Computed values

| Crystal | Symmetry | Case | Functional | Remark | Result | measured |
|---|---|---|---|---|---|---|
| BiCu2LaO2Te2 | P4mm | - | HISS | - | computed width of the largest electronic gap close to E_F 0.919 eV; computed energy of the lowest unoccupied state relative to the highest occupied state 0.919 eV | - |
| CuFrCl3 | C2/c | - | HSE06 | doubtful | computed width of the largest electronic gap close to E_F 2.769 eV | - |
| TiS3 | P21/m | - | DD-r2SCANH | - | computed width of the largest electronic gap close to E_F 1.071 eV; computed energy of the lowest unoccupied state relative to the highest occupied state 1.071 eV | band gap = 1.07 eV (optical absorption) |
| VCsP2S7 | C2 | Sb-on-P substitution, substituted fraction x = 1/6 | r2SCAN+D3(BJ) | - | computed width of the largest electronic gap close to E_F 0.490 eV; computed energy of the lowest unoccupied state relative to the highest occupied state 0.490 eV | - |
| InSc3Y4N8 | Imm2 | Sr-on-Y substitution (site 2 of 4), substituted fraction x = 1/8 | PBEsol | doubtful: the cells may differ in a second way, such as a distortion that only some of them made, so their differences needn't come from the stated change | computed width of the largest electronic gap close to E_F 0.499 eV; computed energy of the lowest unoccupied state relative to the highest occupied state 0.000 eV | - |
| Cd3BeS4 | P-43m | Se-on-S substitution, substituted fraction x = 1/16 | DD-RSH-CAM | - | computed width of the largest electronic gap close to E_F 3.088 eV; computed energy of the lowest unoccupied state relative to the highest occupied state 3.088 eV | - |
| ScIn2AlN4 | P3m1 | neutral Sc-on-In antisite (site 1 of 2), 32-atom cell | HSE06 | - | computed width of the largest electronic gap close to E_F 2.221 eV; computed energy of the lowest unoccupied state relative to the highest occupied state 2.221 eV | - |
| SnMg2GeN4 | Pmn21 | Pb-on-Sn substitution, substituted fraction x = 1/4 | HSE06 | - | computed width of the largest electronic gap close to E_F 2.482 eV; computed energy of the lowest unoccupied state relative to the highest occupied state 2.482 eV | - |
| CoCaC2O6 | R-3 | S-on-O substitution, substituted fraction x = 1/24 | HISS | - | computed width of the largest electronic gap close to E_F 5.213 eV; computed energy of the lowest unoccupied state relative to the highest occupied state 5.213 eV; total magnetization of the cell 12 μB; largest atomic spin magnetic moment 2.752 μB | - |
| wurtzite-stannite SnHgAg2S4 | - | vanadium-on-Sn substitution, substituted fraction x = 1/4 | r2SCANh | - | computed width of the largest electronic gap close to E_F 1.194 eV; computed energy of the lowest unoccupied state relative to the highest occupied state 1.194 eV; total magnetization of the cell 1 μB; largest atomic spin magnetic moment 1.048 μB | undoped SnHgAg2S4 (wurtzite-stannite, Pmn21): band gap = 1.32 eV |
| Ag2Cr3TaS8 | P2/m | neutral H interstitial, 28-atom cell | HSE06 | not the ground state | computed width of the largest electronic gap close to E_F 1.091 eV; computed energy of the lowest unoccupied state relative to the highest occupied state 1.091 eV; total magnetization of the cell 19 μB; largest atomic spin magnetic moment 3.063 μB | - |
| SnSb2Te4 | R-3m | Ga-on-Sn substitution, doped with 25% gallium | r²SCAN | - | computed width of the largest electronic gap close to E_F 0.275 eV; computed energy of the lowest unoccupied state relative to the highest occupied state 0.000 eV | - |
| Al4Ga4NP7 | P1 | - | DSH | - | computed width of the largest electronic gap close to E_F 1.164 eV; computed energy of the lowest unoccupied state relative to the highest occupied state 1.164 eV | - |
| In2Si2O7 | Fd-3m | Cu-on-Si substitution, substituted fraction x = 1/8 | HISS | doubtful | computed width of the largest electronic gap close to E_F 1.969 eV | - |
| Sn3ZrS6Se2 | P3m1 | Te-on-Se substitution (next to 3 Zr), substituted fraction x = 1/6 | HSE06+D3(BJ) | - | computed width of the largest electronic gap close to E_F 0.659 eV; computed energy of the lowest unoccupied state relative to the highest occupied state 0.659 eV | - |
| wolframite-type NbScO4 | P2/c | - | HSE12s | - | computed width of the largest electronic gap close to E_F 5.570 eV; computed energy of the lowest unoccupied state relative to the highest occupied state 5.570 eV | band gap = 4.8 eV (monoclinic wolframite-type, powder, UV-vis diffuse reflectance) |
| In3Ga5P5As3 | Pmm2 | neutral As-on-In antisite (next to 4 P), 32-atom cell | DD-r2SCANH | - | computed width of the largest electronic gap close to E_F 0.757 eV; computed energy of the lowest unoccupied state relative to the highest occupied state 0.757 eV | - |
| Ca5Ge3O11 | P-1 | Sn-on-Ge substitution (site 2 of 3), substituted fraction x = 1/6 | AM05 | - | computed width of the largest electronic gap close to E_F 3.231 eV; computed energy of the lowest unoccupied state relative to the highest occupied state 3.231 eV | - |
| In2GaAl2N5 | I-4m2 | - | r²SCAN | - | computed width of the largest electronic gap close to E_F 1.354 eV; computed energy of the lowest unoccupied state relative to the highest occupied state 1.354 eV | - |
| Mg3Cd5Te8 | Pm | neutral Mg vacancy (site 3 of 3), 32-atom cell | r²SCAN | - | computed width of the largest electronic gap close to E_F 1.196 eV; computed energy of the lowest unoccupied state relative to the highest occupied state 0.104 eV | - |
| rhombohedral Bi2Se3 | R-3m | I substituting for Se (3-fold site), 1 in 21 | BEEF-vdW | - | computed width of the largest electronic gap close to E_F 0.539 eV; computed energy of the lowest unoccupied state relative to the highest occupied state 0.000 eV | undoped Bi2Se3 (tetradymite, R-3m): band gap = 0.27 eV (298 K) |
| PdRb2O2 | Cmc21 | - | GW (G₀W₀@HSE06) | - | computed width of the largest electronic gap close to E_F 3.824 eV; computed energy of the lowest unoccupied state relative to the highest occupied state 3.824 eV | - |
| SbTe | P-3m1 | Bi-on-Sb substitution (site 1 of 3), substituted fraction x = 1/24 | B1WC | doubtful | computed width of the largest electronic gap close to E_F 0.293 eV; computed energy of the lowest unoccupied state relative to the highest occupied state 0.293 eV | - |
| NbAlSr2O6 | I4/m | - | DD-r2SCANH | - | computed width of the largest electronic gap close to E_F 5.556 eV; computed energy of the lowest unoccupied state relative to the highest occupied state 5.556 eV | - |
| AlSiP3 | Pnma | - | HSE06 | - | computed width of the largest electronic gap close to E_F 0.873 eV; computed energy of the lowest unoccupied state relative to the highest occupied state 0.873 eV | - |
| ZrGe2N4 | Cc | - | HSE06 | - | computed width of the largest electronic gap close to E_F 2.702 eV; computed energy of the lowest unoccupied state relative to the highest occupied state 2.702 eV | - |
| ordered CdSe0.625Te0.375 | P3m1 | neutral Se monovacancy (site 3 of 5), 48-atom simulation cell | PBEsol | - | computed width of the largest electronic gap close to E_F 0.286 eV; computed energy of the lowest unoccupied state relative to the highest occupied state 0.286 eV | - |
| VScO4 | C2/c | Ge-on-vanadium substitution, substituted fraction x = 1/4 | PBEsol | doubtful: the moment doesn't fit the electron count, so bands are partly filled on this k-mesh | computed width of the largest electronic gap close to E_F 2.237 eV; computed energy of the lowest unoccupied state relative to the highest occupied state 0.000 eV | undoped VScO4 (I41/amd): optical gap = 3.49 eV (77 K, lowest band of the luminescence excitation spectrum) |
| monoclinic Y2O3 | C2/m | Au-on-Y substitution (site 1 of 3), doped with 16.7% gold | DD-r2SCANH | doubtful: the cells may differ in a second way, such as a distortion that only some of them made, so their differences needn't come from the stated change | computed width of the largest electronic gap close to E_F 4.496 eV; computed energy of the lowest unoccupied state relative to the highest occupied state 4.496 eV | undoped Y2O3 (Ia-3): band gap = 5.6 eV (approximate value) |
| TlGeSbBr6 | P312 | - | LDA | - | computed width of the largest electronic gap close to E_F 1.599 eV; computed energy of the lowest unoccupied state relative to the highest occupied state 1.599 eV | - |
| ZnCd6S2Se5 | R3m | neutral Cd monovacancy (site 5 of 6), 42-atom simulation cell | PBEsol | - | computed width of the largest electronic gap close to E_F 0.515 eV; computed energy of the lowest unoccupied state relative to the highest occupied state 0.000 eV | - |
| HfGe2Si3N8 | R-3m | Sn-on-Si substitution, substituted fraction x = 1/6 | HSE06 | - | computed width of the largest electronic gap close to E_F 2.335 eV; computed energy of the lowest unoccupied state relative to the highest occupied state 2.335 eV | - |